With PET-OMAD-S (machine-learned potential), we obtain for YNb₅VSn₆ (space group Cmm2, No. 35) a formation energy of -0.35 eV/atom.
Calculations on Ni₃Ga₂Sb₂ (space group C2/m, No. 12) with DFT (LDA) (remark: doubtful: it includes the strain energy of another functional's geometry) yield a formation energy of -0.19 eV/atom.
Calculations on lautite (CuAsS) (space group Pnma) with PET-MAD-S 1.6 (machine-learned potential) yield a formation energy of -0.26 eV/atom. Measurements on it find a formation enthalpy of -64.3 kJ/mol, or -0.222 eV per atom (at 298 K, by electromotive force measurements).
With DFT-r2SCAN, we obtain for Y2ScIn3Al2N8 (space group Pm) (remark: doubtful: it includes the strain energy of another functional's geometry) a formation energy of -0.98 eV/atom.
Calculations on CsKH₂F₄ (space group I422, No. 97) with DFT-PBEsol yield a formation energy of -2.31 eV/atom.
Calculations on a freestanding sheet of Sn₃GeTe₄Se₄ with DFT-PBE (remark: doubtful: it includes the strain energy of another functional's geometry) yield a formation energy of -0.11 eV/atom.
Calculations on a freestanding sheet of TiAsI (space group P3m1, No. 156) (1 layer) with DFT (LDA) yield a formation energy of -0.70 eV/atom.
With DFT-PBE, we obtain for HfCoNiSi2 (space group I-4m2) (remark: doubtful: it includes the strain energy of another functional's geometry) a formation energy of -0.71 eV/atom.
Calculations on MgGeO₃ (space group C2/m, No. 12) with DFT (LDA) (remark: doubtful: it includes the strain energy of another functional's geometry) yield a formation energy of -2.26 eV/atom. In the lab, MgGeO3 (phase not stated) shows a formation enthalpy of -1208.3 kJ/mol (298 K).
With PET-MAD-S 1.6 (machine-learned potential), we obtain for SnSi5C6 (space group P3m1) a formation energy of -0.06 eV/atom.
With DFT-PBEsol, we obtain for TaNb₃As₄P₄ (space group Cm, No. 8) a formation energy of -0.67 eV/atom.
Calculations on Cs₂PbSnI₅Cl (space group Pmmm, No. 47) with DFT-PBEsol (remark: doubtful: it includes the strain energy of another functional's geometry) yield a formation energy of -1.15 eV/atom.
Calculations on Mn₂Fe₃ (space group C2/m, No. 12) with SevenNet-0 (machine-learned potential) yield a formation energy of 0.02 eV/atom.
With DFT-PBE, we obtain for ZrRuSi₂ (space group Pmc2₁, No. 26) (remark: doubtful: it includes the strain energy of another functional's geometry) a formation energy of -0.53 eV/atom.
With PET-OMat-S (machine-learned potential), we obtain for Ta₂WMo₂ (space group Cm, No. 8) a formation energy of -0.09 eV/atom.
With DFT (LDA), we obtain for GaAl₄P₄As (space group R3m, No. 160) (remark: doubtful: it includes the strain energy of another functional's geometry) a formation energy of -0.53 eV/atom.
With DFT-r2SCAN, we obtain for Na2LiS3 (space group Amm2) (remark: doubtful: it includes the strain energy of another functional's geometry) a formation energy of -1.00 eV/atom.
Calculations on a sheet of Y3BiO4Cl4 with MACE-MPA-0 (machine-learned potential) yield a formation energy of -2.75 eV/atom.
With DFT-PBE, we obtain for FeTi₂S₂Se₂ (space group C2/m, No. 12) (remark: doubtful: it includes the strain energy of another functional's geometry) a formation energy of -0.99 eV/atom.
With rSCAN, we obtain for Sn₂Ge₆S₃Se₅ (space group Pm, No. 6) (remark: doubtful: it includes the strain energy of another functional's geometry) a formation energy of -0.27 eV/atom.
With DFT-PBEsol, we obtain for W₂MoN₃ (space group P3m1, No. 156) (remark: doubtful: it includes the strain energy of another functional's geometry) a formation energy of -0.23 eV/atom.
With MACE-MPA-0+D3(BJ) (machine-learned potential), we obtain for CeZrO₂S₂ (space group R3m, No. 160) a formation energy of -2.63 eV/atom.
Calculations on ZnCdHg₂I₈ (space group I4̄2m, No. 121) with PET-OMAD-S+D3(BJ) (machine-learned potential) yield a formation energy of -0.72 eV/atom.
With DFT (LDA), we obtain for HfZrSnSe6 (space group Cm) (remark: doubtful: it includes the strain energy of another functional's geometry) a formation energy of -0.96 eV/atom.